| Crystal | Symmetry | System | Functional | Remark | Result | experimental value |
|---|---|---|---|---|---|---|
| Nb4Al3 | P6/mmm | - | PBEsol+DMFT | - | largest lasting moment of a d shell in the paramagnet 0.179 μB; largest instantaneous moment of a d shell 1.750 μB; mass enhancement of the quasiparticles 1.132 | - |
| SnO2 | #137 | - | evGW0@PBEsol | - | calculated band gap 2.39 eV | SnO2 (P42/mnm): band gap = 3.5 eV (approximate) |
| NiPt2Mo | #123 | - | TPSS | doubtful: it includes the strain energy of another functional's geometry | formation energy -0.23 eV per atom | - |
| ordered Si0.5Ge0.5 | #146 | - | hybrid DFT (HSE06) | - | density of states within about 0.2 eV of the Fermi level 0.020 states/eV per atom | - |
| rhombohedral TiBaO3 | - | (11-20)-plane biaxial strain: -1.6% | MACE-MPA-0 (machine-learned potential) | - | volume 13.2 Å³ per atom | unstrained TiBaO3 (R3m): volume = 12.84 Å³/atom (diffraction) |
| AuSr2N | #166 | - | PET-MAD-S 1.6 (machine-learned potential) | - | lowest optical phonon at the zone centre (negative if imaginary) 48.20 cm⁻¹ | - |
| Lu10CuAu | I4/mmm | +2.4% uniaxial strain along [001] | PET-OMAD-S (machine-learned potential) | - | lowest optical phonon at the zone centre (negative if imaginary) 43.77 cm⁻¹ | - |
| Pt4SrO8 | #166 | in the SrNi4O8 lattice | DFT (r2SCAN) | - | calculated band gap 0.00 eV | - |